We ran PBEsol+DMFT at 600 K, paramagnetic on MgVO3 (R-3) (double counting: following, kelvin: 600) and found that its paramagnetic DMFT band gap is 0.0 eV, its maximum persistent local magnetic moment along one axis in the paramagnetic state (DMFT) is 1.0 μ_B and its largest DMFT instantaneous local moment m_inst along the spin quantisation axis is 1.53 μ_B. We ran PBEsol+DMFT at 600 K with a fixed double counting, paramagnetic on orthorhombic LiScFe₂P₂ (Pmn2₁, No. 31) (double counting: fixed, kelvin: 600) and found that its paramagnetic DMFT band gap is 0.0 eV, its DMFT mass renormalization is 2.8, its DMFT electronic specific heat coefficient per formula unit is 44.6 mJ/(mol K²), its maximum persistent local magnetic moment along one axis in the paramagnetic state (DMFT) is 1.3 μ_B and its largest DMFT instantaneous local moment m_inst along the spin quantisation axis is 2.12 μ_B. We ran PBEsol+DMFT at 600 K, paramagnetic on rhombohedral FeCrO₃ (R3̄, No. 148) (double counting: following, kelvin: 600) and found that its paramagnetic DMFT band gap is 2.3 eV, its maximum persistent local magnetic moment along one axis in the paramagnetic state (DMFT) is 4.7 μ_B and its largest DMFT instantaneous local moment m_inst along the spin quantisation axis is 4.76 μ_B. Measurements on FeCrO3 (alloy, R-3c) find a band gap of 1.67 eV (diffuse reflectance at room temperature). When orthorhombic CaNi₂Si (Pmma, No. 51) (double counting: fixed, kelvin: 600) is calculated with PBEsol+DMFT at 600 K with a fixed double counting, paramagnetic, the paramagnetic DMFT band gap is 0.0 eV, the DMFT mass renormalization is 1.8, the DMFT electronic specific heat coefficient per formula unit is 28.9 mJ/(mol K²), the maximum persistent local magnetic moment along one axis in the paramagnetic state (DMFT) is 0.3 μ_B and the largest DMFT instantaneous local moment m_inst along the spin quantisation axis is 0.99 μ_B. We ran PBEsol+DMFT at 600 K with a fixed double counting, paramagnetic on Zr5Fe2H12 (Cmmm) (double counting: fixed, kelvin: 600) and found that its paramagnetic DMFT band gap is 0.0 eV, its DMFT mass renormalization is 1.8, its DMFT electronic specific heat coefficient per formula unit is 38.5 mJ/(mol K²), its maximum persistent local magnetic moment along one axis in the paramagnetic state (DMFT) is 0.9 μ_B and its largest DMFT instantaneous local moment m_inst along the spin quantisation axis is 1.88 μ_B. We ran PBEsol+DMFT at 600 K with a fixed double counting, paramagnetic on rhombohedral Li₅Co₃O₈ (R3̄m, No. 166) (double counting: fixed, kelvin: 600) and found that its paramagnetic DMFT band gap is 0.0 eV, its maximum persistent local magnetic moment along one axis in the paramagnetic state (DMFT) is 0.6 μ_B and its largest DMFT instantaneous local moment m_inst along the spin quantisation axis is 1.37 μ_B. We ran PBEsol+DMFT at 600 K, paramagnetic on SrCa3MnO5 (P21/m) (double counting: following, kelvin: 600) and found that its paramagnetic DMFT band gap is 4.5 eV, its maximum persistent local magnetic moment along one axis in the paramagnetic state (DMFT) is 4.9 μ_B and its largest DMFT instantaneous local moment m_inst along the spin quantisation axis is 4.88 μ_B. When Fe6Rh2N (P4mm) (double counting: fixed, kelvin: 600) is calculated with PBEsol+DMFT at 600 K with a fixed double counting, paramagnetic, the paramagnetic DMFT band gap is 0.0 eV, the maximum persistent local magnetic moment along one axis in the paramagnetic state (DMFT) is 2.5 μ_B and the largest DMFT instantaneous local moment m_inst along the spin quantisation axis is 2.76 μ_B. When tetragonal Mn₃Pd₂F₁₀ (P4₂/mnm, No. 136) (double counting: following, kelvin: 600) is calculated with PBEsol+DMFT at 600 K with no U on the anions, paramagnetic, the paramagnetic DMFT band gap is 3.1 eV, the maximum persistent local magnetic moment along one axis in the paramagnetic state (DMFT) is 4.8 μ_B and the largest DMFT instantaneous local moment m_inst along the spin quantisation axis is 4.86 μ_B. When orthorhombic BaCo₄S₄ (Cmmm, No. 65) (double counting: fixed, kelvin: 600) is calculated with PBEsol+DMFT at 600 K with a fixed double counting, paramagnetic, the paramagnetic DMFT band gap is 0.0 eV, the DMFT mass renormalization is 2.8, the DMFT electronic specific heat coefficient per formula unit is 151.6 mJ/(mol K²), the maximum persistent local magnetic moment along one axis in the paramagnetic state (DMFT) is 1.3 μ_B and the largest DMFT instantaneous local moment m_inst along the spin quantisation axis is 1.81 μ_B.